Computed values

paraelectric CsH2O4P, -4.5% [001] uniaxial strain / r²SCAN / cell volume per atom 14 Å³ per atom; vs measured: unstrained CsH2O4P (P21/m): volume 14.67 Å³/atom (diffraction)
Ge2PbSi in P3m1, -2.25% [0001] uniaxial strain / GGA-PBE / D(E) averaged from about 0.2 eV below to about 0.2 eV above E_F 0.134 states/eV per atom / energy relative to the unstrained structure 4.161 meV/atom / uniaxial tensile stress (negative in compression) -2.093 GPa
O4SiTi in C2 / SevenNet-0 (machine-learned potential) (remark: without LO-TO splitting) / highest-frequency Γ mode without LO–TO splitting 1180 1/cm
diamond-cubic Ge in Fd-3m / r²SCAN / ν_H 0.200 / Vickers hardness H_V from an empirical formula 8.320 GPa / isotropic aggregate V_P 5.284 km s⁻¹ / polycrystalline shear wave velocity 3.235 km s⁻¹ / θ_D from the mean sound velocity 374.4 K; vs measured: Poisson's ratio 0.278 (diamond cubic, 125 to 375 K), Knoop hardness 7.65 GPa, longitudinal speed of sound 5.4 km/s (low frequency), transverse speed of sound 3.1 km/s (293 K), Debye temperature 374 K